CuMn(PO4)2 (P1, no. 1) was studied in r²SCAN+U, where its E_f equals -1.98 eV atom⁻¹. Within r²SCAN+rVV10, C10H10AgClN4O4S (P21212) is found to have a ⟨q_Bader⟩(Cl) of 3.29 e. Ba4B11O20F (Cmc2_1, no. 36) was studied in r²SCAN, where its occupation n_2p per F atom equals 5.8 and its DOS-weighted average of E − E_VBM over occupied F 2p states equals -2.59 eV. Ba4Cu (I4/m) was studied in r²SCAN, where its occupation n_5p per Ba atom equals 6.0, its mean energy of the filled barium 5p states measured from the Fermi level equals -14.56 eV, its occupation n_3d per Cu atom equals 9.9 and its mean energy of the filled copper 3d states measured from the Fermi level equals -2.58 eV. NbPd2Pt (Pmmn, no. 59) was studied in r²SCAN (remark: metallic, and in good metals electrons carry most of the heat), where its B/G ratio equals 2.98, its longitudinal speed of sound equals 4.95 km/s, its transverse speed of sound equals 2.38 km/s, its v_m equals 2.68 km/s, its Debye characteristic temperature equals 320 K and its minimal lattice thermal conductivity (k_min) equals 0.87 W/m-K. Ag3SF6 (Cmc2_1, no. 36) was studied in r²SCAN+rVV10, where its computed E_g equals 0.00 eV. NbPt12Sn3 (P4/mmm, no. 123) was studied in r²SCAN, where its nearest-neighbour bond length d(Nb–Pt) equals 2.77 Å, its shortest Pt–Pt distance equals 2.77 Å and its nearest-neighbour bond length d(Pt–Sn) equals 2.81 Å. Within r²SCAN+U, Cr3Ti(PO4)6 (P1) is found to have a depth of the opposite-spin VBM below the overall VBM of 0.33 eV and an E_CBM(opposite spin) − E_CBM of 1.82 eV. Within r²SCAN, Hf5VN6 (C2/m) is found to have a nearest-neighbour bond length d(Hf–N) of 2.22 Å and a nearest-neighbour bond length d(V–N) of 2.22 Å. Ru2NbGa (P4/mmm) was studied in r²SCAN, where its ⟨q_Bader⟩(Ru) equals -0.86 e, its ⟨q_Bader⟩(Nb) equals 1.31 e and its ⟨q_Bader⟩(Ga) equals 0.40 e. Within r²SCAN+rVV10, RbZnScTe3 (Cmcm, no. 63) is found to have a distance to the convex hull of 0.0 meV per atom, an atomization energy per atom of 3.55 eV atom⁻¹, a crystallographic density D_x of 5.05 g/cc and an E_form (SOC) of -1.165 eV atom⁻¹. Within r²SCAN+U shifted to the HSE06 gap, Ac4NiAl3O12 (I4/mmm, no. 139) is found to have an ordinary-ray index of refraction at a wavelength of 589 nm of 2.72 and a n (E ∥ c, λ = 589 nm) of 2.33. Sr2Cu2In (Immm, no. 71) was studied in r²SCAN, where its resistivity × MFP, worst axis equals 36.7 ×10⁻¹⁶ Ω m². Ca3ZnON2 (P4/mmm, no. 123) was studied in r²SCAN, where its conduction-band effective mass equals 1.10 mₑ. RbGaGeSe3 (Cmcm) was studied in r²SCAN+rVV10 shifted to the HSE06 gap, where its n(0) equals 2.95, its high-frequency dielectric constant ε_∞ equals 8.68, its real part of the complex refractive index at 589 nm equals 2.84, its optical birefringence (λ → ∞) equals 0.854, its 589 nm birefringence equals 0.371 and its E_onset (direct absorption, α = 1/μm) equals 1.39 eV. Within r²SCAN+rVV10, C15H13Cl2N3O5Pt (P-1, no. 2) is found to have a mean N Bader volume of 10.6 Å3, a mean H Bader volume of 5.3 Å3, a mean Pt Bader volume of 18.4 Å3, a mean C Bader volume of 10.3 Å3, a mean O Bader volume of 18.4 Å3 and a mean Cl Bader volume of 17.7 Å3. Within r²SCAN, Hf3NiPdAuAl3 (P-6, no. 174) is found to have a small-sphere absorption in water over the 400–700 nm range of 14 μm²/μm³ and a small-sphere absorption in water over the 700–1350 nm range of 4.3 μm²/μm³. KInUCl6 (P-31c) was studied in r²SCAN+U, where its magnetic moment at the U site equals 1.89 μ_B. C6N3S2F8 (P-1, no. 2) was studied in r²SCAN+rVV10, where its atomic volume equals 12.6 Å³/atom. Experiment gives C6N3S2F8 (P-1) a volume of 13.54 Å³/atom (173 K, diffraction). Within r²SCAN, Hf3Cu4Ge4 (Immm, no. 71) is found to have a plasma energy of 3.67 eV, an RMS Fermi velocity of 4.46 ×10⁵ m/s, a figure of merit ρ_0λ of 17.8 ×10⁻¹⁶ Ω m², a smallest principal plasma frequency of 3.27 eV, a largest principal value of ω_p of 4.21 eV and a resistivity scaling figure of merit ρλ for the best axis of 13.7 ×10⁻¹⁶ Ω m². C11H19NO5 (P2_1, no. 4) was studied in r²SCAN, where its band gap E_g neglecting spin-orbit coupling (r2SCAN) equals 5.19 eV. Within r²SCAN, Ho2Cu2O5 (Pna2_1, no. 33) is found to have a net magnetic moment excluding 4f moments of 0.00 μB per formula unit. NdNiGa (Pnma, no. 62) was studied in r²SCAN, where its occupation n_5d per Nd atom equals 2.4, its mean energy of the filled neodymium 5d states measured from the Fermi level equals -2.24 eV, its occupation n_3d per Ni atom equals 8.8, its mean energy of the filled nickel 3d states measured from the Fermi level equals -1.86 eV, its occupation n_4s per Ga atom equals 1.2 and its mean energy of the filled gallium 4s states measured from the Fermi level equals -6.59 eV. Within r²SCAN, Zr2TiNiPd3As4 (Pm) is found to have a computed E_g of 0.00 eV. Sc3Zn (Immm, no. 71) was studied in r²SCAN, where its Sc 3d partial density of states at the Fermi level per eV per Sc atom equals 0.84 and its Zn 3d partial density of states at the Fermi level per eV per Zn atom equals 0.016. Within r²SCAN, Sc4MgRh3 (P4/mmm, no. 123) is found to have an atomic volume of 17.7 Å³/atom. Within r²SCAN, Ba3SrNb2O9 (P6_3/m, no. 176) is found to have an electric field gradient (EFG) V_zz at strontium nuclei of -5.26 ×10²¹ V/m², a quadrupole asymmetry parameter for strontium of 0.00, a magnitude of the Sr quadrupole coupling constant of 38.8 MHz, a highest nuclear quadrupole resonance frequency of strontium of 6.46 MHz, an electric field gradient (EFG) V_zz at niobium nuclei of 5.94 ×10²¹ V/m² and a quadrupole asymmetry parameter for niobium of 0.00. Nb4InC3 (P6_3/mmc, no. 194) was studied in r²SCAN, where its reflectance at a wavelength of 450 nm equals 57 %, its reflectance at a wavelength of 550 nm equals 60 %, its reflectance at a wavelength of 633 nm equals 57 % and its reflectance at a wavelength of 650 nm equals 56 %. Rb2NaGeBr5 (Cmc21) was studied in r²SCAN+rVV10, where its conduction-band effective mass equals 0.91 mₑ. Ba4AgI2Br (P2/m) was studied in r²SCAN+rVV10, where its occupation n_4p per Br atom equals 5.7 and its mean energy of the filled bromine 4p states measured from the Fermi level equals -6.14 eV. BaAgPoF (P4/nmm, no. 129) was studied in r²SCAN+rVV10 shifted to the HSE06 gap, where its computed optical absorption onset relative to E_g equals 0.04 eV, its E_onset (direct absorption, α = 10/μm) equals 2.80 eV, its coefficient of direct absorption for 589 nm light equals 3.3 per μm and its ideal solar conversion efficiency of a 0.5 micron thick PV cell without phonon-assisted absorption equals 26.9 %. Ga2SbS4 (P4/nnc) was studied in r²SCAN, where its band gap E_g neglecting spin-orbit coupling (r2SCAN) equals 2.55 eV.